Calculated properties

With DFT (PBEsol), we obtain for LaNi$_3$B$_2$ (lanthanum nickel boride) (P6/mmm) a formation energy of -0.37 eV/atom.
Calculations on perovskite caesium cadmium fluoride with r²SCAN0 yield a theoretical band gap of 6.69 eV.
With r2SCAN meta-GGA, we obtain for In$_3$Mn$_3$V$_2$O$_{14}$ (indium manganese vanadium oxide) (P31m) a largest single-site spin moment (m$_{max}$) of 3.890 μB.
Calculations on Sc2AlGaO6 (R3) with r²SCAN+rVV10 yield a theoretical smallest direct gap of 5.460 eV.
Calculations on LuFeCrO4 (R3m) (+1.2% uniaxial strain along [0001]) with DFT (PBE) yield a V/N of 12.3 A^3/atom.
Calculations on In4Al2P3Sb3 (P3m1) with DFT (PBE) (remark: doubtful: it includes the strain energy of another functional's geometry) yield a formation energy of -0.17 eV/atom.
Calculations on In$_2$SbBi (P4mm) with PBE+D3(BJ) yield a lattice parameter along the a axis of 4.882 Å, a lattice constant c of 4.780 Å, a density ρ of 8.166 g/cm3, an average distance from each atom to its closest neighbor of 3.078 Å, a smallest first-neighbour distance of indium of 3.064 Å and a distance from In to its farthest first-shell neighbor of 3.812 Å.
Measurements on GaSe (P-6m2) find a smallest direct gap of 2.13 eV (10 K, quoted from Cingolani 1988). With HSE06 hybrid DFT, we obtain for 2H ε-gallium monoselenide a theoretical smallest direct gap of 1.672 eV.
Calculations on intermetallic FePtNi$_2$ (Pmma) (-2.4% strain applied along the [100] axis) with EAM (force field) yield a V/N of 11.6 A^3/atom.
Calculations on indium mononitride (InN) (F-43m) (-4.5% biaxial strain parallel to (001), zero out-of-plane strain) with DFT (PBE) yield an average distance from each atom to its closest neighbor of 2.122 Å, a smallest first-neighbour distance of nitrogen of 2.122 Å and a distance from N to its farthest first-shell neighbor of 2.122 Å.
Calculations on Ti$_4$CN$_3$ (Cmmm) with DFT-LDA yield a V/N of 9.3 A^3/atom.
With DFT (PBE), we obtain for antiperovskite Fe$_3$GaC a net spin moment of 0.63 μB per atom.
With DFT (PBE), we obtain for In2AlAsSb2 (P3m1) (+1.6% biaxial strain in the (0001) plane, other dimensions held) a theoretical band gap of 0.00 eV.
With DFT (PBE), we obtain for MnPtCo2 (Cmm2) (on the lattice of MnFeCo2) a near-Fermi-level density of states (DOS, window half-width ≈ 0.2 eV) of 1.418 states/eV per atom, a spin polarization near the Fermi level of -28.91 % and a largest single-site spin moment (m$_{max}$) of 2.257 μB.
Calculations on ScYN$_2$ (scandium yttrium nitride) (P3m1) (at the lattice parameters of ScInN$_2$) with DFT (PBEsol) (remark: without LO-TO splitting) yield a highest optical phonon frequency at Γ of 592 cm⁻¹.
In experiments on Te (P3221), the volume is 33.77 Å³/atom (diffraction). Calculations on tellurium (Te) (Pm-3m) with r2SCAN meta-GGA yield a V/N of 32.1 A^3/atom.
Calculations on CaZrPt$_6$B (calcium zirconium platinum boride) (P4mm) with DFT (PBE) yield a theoretical band gap of 0.00 eV.
With r²SCAN+rVV10, we obtain for ordered CrP$_{0.5}$Sb$_{0.5}$ (P-6m2) (at the lattice parameters of Cr$_2$PAs) a net spin moment of 1.21 μB per atom.
As measured, FeBO3 (R-3c) has a = 4.626, c = 14.493 Å (rhombohedral calcite structure, single crystal). With DFT (PBEsol), we obtain for calcite-type iron(III) borate (remark: not the ground state; doubtful) a lattice constant c of 14.37 Å.
With DFT (PBEsol), we obtain for OsTcO$_6$ (osmium technetium oxide) (P4/mmm) (under 4 GPa) (remark: doubtful) a distance from Os to its farthest first-shell neighbor of 1.849 Å.
With r2SCAN meta-GGA, we obtain for TaGeSi (Fdd2) (+1.5% strain applied along the [100] axis) a V/N of 15.5 A^3/atom.
Calculations on Co2PtPd (Cmmm) with PET-OMat-S (machine-learned potential) (remark: without LO-TO splitting) yield a highest optical phonon frequency at Γ of 241 cm⁻¹.
Calculations on MnCoC2O6 (R-3) (-0.75% biaxial strain in the (0001) plane) with DFT (PBE) yield a perpendicular strain ε$_⊥$ along the (0001) normal of 0.731 %.
With rev-vdW-DF2, we obtain for ZrSiC$_2$ (P-6m2) a formation energy of 0.77 eV/atom.
With DFT (PBEsol), we obtain for zirconium ruthenium phosphide (ZrRuP) (P-62m) (at the lattice parameters of TiRuP) an average distance from each atom to its closest neighbor of 2.445 Å and an average distance from the Zr site to its 15 nearest neighbors of 2.869 Å.
Calculations on ordered In$_{0.25}$Ga$_{0.5}$Al$_{0.25}$P (Pm) (-1% strain applied along the [001] axis) with GFN1-xTB (tight binding) yield an energy relative to the unstrained structure of 0.675 meV/atom and a uniaxial stress (tension positive) of -0.958 GPa.
Calculations on an ultrathin sheet of BiSb$_3$Se$_2$Te$_4$ with HSE06 hybrid DFT yield a CBM depth below vacuum of 4.20 eV.
Calculations on ordered In$_{0.4}$Ga$_{0.2}$Al$_{0.4}$P (R3m) ((10-10) biaxial strain, ε = -1%) with DFT (PBEsol) yield a hole effective mass (harmonic mean over directions) of 0.248 m_e, an energy relative to the unstrained structure of 2.118 meV/atom and a mean in-plane stress σ$_∥$ (positive = tensile) of -1.530 GPa.
With r2SCAN meta-GGA, we obtain for MoVS$_2$Se$_2$ (P-6m2) ((0001) biaxial strain, ε = +1.5%) a near-Fermi-level density of states (DOS, window half-width ≈ 0.2 eV) of 0.232 states/eV per atom, a spin polarization near the Fermi level of -8.97 % and a largest single-site spin moment (m$_{max}$) of 1.104 μB.
Calculations on InGaZnO4 (R3m) (+1.5% biaxial strain in the (0001) plane, other dimensions held) with DFT (PBE) (remark: doubtful) yield a hole effective mass (harmonic mean over directions) of 0.955 m_e.
Calculations on intermetallic Co$_2$AgPd (P-6m2) (-1.6% strain applied along the [1-100] axis) with DFT (PBE) yield a theoretical band gap of 0.00 eV.
Calculations on AuInI$_4$ (gold indium iodide) (C2/m) (under 1 GPa) with MACE-MPA-0+D3(BJ) (machine-learned potential) yield a V/N of 32.3 A^3/atom.